First-principles data

Calculations on Ge6Si9Sb [P1] (middle dopant–dopant configuration) with HSE06 yield a calculated largest gap near E_F of 0.601 eV and a calculated energy separation between the highest filled and lowest empty states of 0.000 eV.
With HISS, we obtain for Sc2InN3 [Pmmm] a calculated largest gap near E_F of 2.281 eV and a calculated energy separation between the highest filled and lowest empty states of 2.281 eV.
Calculations on RbMgBiCl6 [P312] with HSE06+SOC yield a calculated largest gap near E_F of 3.984 eV and a calculated energy separation between the highest filled and lowest empty states of 3.984 eV.
With TASK, we obtain for RbLuO2 [P63/mmc] a calculated largest gap near E_F of 5.340 eV and a calculated energy separation between the highest filled and lowest empty states of 5.340 eV.
With HSE06+SOC, we obtain for NbTeBr3 [P2/c] a calculated largest gap near E_F of 1.573 eV and a calculated energy separation between the highest filled and lowest empty states of 1.573 eV.
With HSE06, we obtain for W_Fe (site 1 of 2) in orthorhombic iron disilicide (dopant: W, 6.25%) a calculated largest gap near E_F of 0.826 eV and a calculated energy separation between the highest filled and lowest empty states of 0.826 eV. In the lab, undoped FeSi2 (orthorhombic β, Cmce) shows a band gap of 0.85 eV (298 K, direct).
With PBEsol0, we obtain for In substituting for Sr (5-fold site) in Sr3Sn2O7 [Cmcm] (1 in 6) a calculated largest gap near E_F of 2.416 eV and a calculated energy separation between the highest filled and lowest empty states of 0.000 eV.
With RS-DDH, we obtain for Te_V in calcium metavanadate (CaV2O6) [C2/m] (dopant: Te, 25%) a calculated largest gap near E_F of 2.581 eV, a calculated energy separation between the highest filled and lowest empty states of 1.873 eV, a total magnetic moment per cell of 1 μ_B and a maximum spin magnetic moment on a single atom of 0.213 μ_B.
With vdW-DF3-opt2, we obtain for NaHgF3 [R3c] a calculated largest gap near E_F of 1.467 eV and a calculated energy separation between the highest filled and lowest empty states of 1.467 eV.
Calculations on Co_B in SrB2PtO6 [R-3] (1 in every 8 substituted) with HSE06 (remark: doubtful: two programs disagree under PBEsol) yield a calculated largest gap near E_F of 3.009 eV, a calculated energy separation between the highest filled and lowest empty states of 3.009 eV, a total magnetic moment per cell of 4 μ_B and a maximum spin magnetic moment on a single atom of 2.978 μ_B.
Calculations on Si_Sb (site 3 of 7) in In2Ga2Al3Sb7 [P1] (1 in every 14 substituted) with PBEsol yield a calculated largest gap near E_F of 0.491 eV and a calculated energy separation between the highest filled and lowest empty states of 0.000 eV.
With HISS, we obtain for Sr2IrNiO6 [I4/m] a calculated largest gap near E_F of 2.342 eV, a calculated energy separation between the highest filled and lowest empty states of 2.342 eV and a maximum spin magnetic moment on a single atom of 1.804 μ_B.
Calculations on CsScMnBr6 [P312] with HSE06 yield a calculated largest gap near E_F of 4.073 eV, a calculated energy separation between the highest filled and lowest empty states of 4.073 eV and a maximum spin magnetic moment on a single atom of 4.670 μ_B.
Calculations on a neutral S-on-P antisite in KNa2PO3S [Cm] (32-atom cell) with HSE06 yield a calculated largest gap near E_F of 1.978 eV, a calculated energy separation between the highest filled and lowest empty states of 1.978 eV, a total magnetic moment per cell of 1 μ_B and a maximum spin magnetic moment on a single atom of 0.450 μ_B.
Calculations on S_Sn^{0} (site 2 of 2) in Hf3Sn2S3Se7 [P3m1] (45-atom host supercell) with r²SCAN+D3(BJ) yield a calculated largest gap near E_F of 1.008 eV and a calculated energy separation between the highest filled and lowest empty states of 1.008 eV.
With r²SCAN+rVV10, we obtain for Ti_Bi (site 2 of 2) in Ca2Bi2O7 [Imma] (1 in every 8 substituted) a calculated largest gap near E_F of 1.047 eV and a calculated energy separation between the highest filled and lowest empty states of 0.026 eV.
Calculations on Sr5Ca3Si4 [Pm] with HSE06 yield a calculated largest gap near E_F of 0.849 eV and a calculated energy separation between the highest filled and lowest empty states of 0.849 eV.
Calculations on Ca_Sr (5-fold site) in Sr5O4 [I4/m] (1 in every 20 substituted) with HSE06 yield a calculated largest gap near E_F of 2.457 eV and a calculated energy separation between the highest filled and lowest empty states of 0.563 eV.
With r²SCAN+D3(BJ), we obtain for a neutral Nb vacancy in Ba2GaNbO6 [P4/mmm] (40-atom cell) a calculated largest gap near E_F of 2.562 eV and a calculated energy separation between the highest filled and lowest empty states of 0.000 eV.
With HSE06, we obtain for Pb5SSe2Te2 [Immm] a calculated largest gap near E_F of 0.736 eV and a calculated energy separation between the highest filled and lowest empty states of 0.736 eV.
With TASK, we obtain for v_Ag^{0} (site 2 of 2) in silver mercury iodide (Ag2HgI4) [I-4] (35-atom host supercell) a calculated largest gap near E_F of 2.169 eV and a calculated energy separation between the highest filled and lowest empty states of 0.000 eV. Measurements on Ag2HgI4 (I-4) find a band gap of 2.45 eV (nanostructure, diffuse reflectance).
Calculations on Sr_Ba in barium zinc pyrophosphate (BaZnP2O7) [P-1] (1 in every 4 substituted) with HISS (remark: doubtful: the cell isn't fully relaxed) yield a calculated largest gap near E_F of 7.608 eV and a calculated energy separation between the highest filled and lowest empty states of 7.608 eV.
With rev-vdW-DF2, we obtain for Zn substituting for Hg in HHgOF [P212121] (1 in 8) a calculated largest gap near E_F of 1.244 eV and a calculated energy separation between the highest filled and lowest empty states of 1.244 eV.
With LDA, we obtain for Cd2ZnSe3 [P31m] a calculated largest gap near E_F of 0.435 eV and a calculated energy separation between the highest filled and lowest empty states of 0.435 eV. Experimentally, Cd2ZnSe3 (alloy, P63mc) has a band gap of 1.99 eV (295 K, photoluminescence).